1. Cr5B3 (I4/mcm, No. 140): AM05 local spin moment on Cr 0.00 Bohr magnetons
2. LiCrGe2O6 (P21/c, No. 14): optB86b-vdW local spin moment on Cr 2.31 Bohr magnetons; vs observed: ordered moment = 2.33 μB (for Cr)
3. spinel ZnCr2Se4: r²SCAN+rVV10 local spin moment on Cr 2.90 Bohr magnetons; vs observed: ordered moment = 3.04 μB (for Cr, at 1.5 K, by neutron diffraction, on a powder)
4. PdCrO2 delafossite: revTPSS local spin moment on Cr 2.21 Bohr magnetons; vs observed: ordered moment = 2.2 μB (delafossite, single crystal, for Cr, 2 K, single-crystal neutron diffraction)